DFT results

| Crystal | Space group | Theory | Volume [Å³/atom] | measured |
|---|---|---|---|---|
| cubic Pd₇Cd₄As₆ | Im3̄m | r2SCAN | 17 | - |
| tetragonal LaRuIn₅ | P4/mmm | r2SCAN | 24 | - |
| EuPdPt | Imma | r2SCAN | 19 | - |
| tetragonal Fe₂NiP | I4̄ | r2SCAN | 11 | - |
| cubic CaMgAgAu | F4̄3m | r2SCAN | 21 | - |
| CsAuTeO5 | Cmcm | r2SCAN | 19 | - |
| orthorhombic MnTiBr₅ | C222₁ | r2SCAN+U+rVV10 | 27 | - |
| PuNi3-type GdFe₃ | R3̄m | r2SCAN | 16 | volume 15.70 Å³/atom (diffraction) |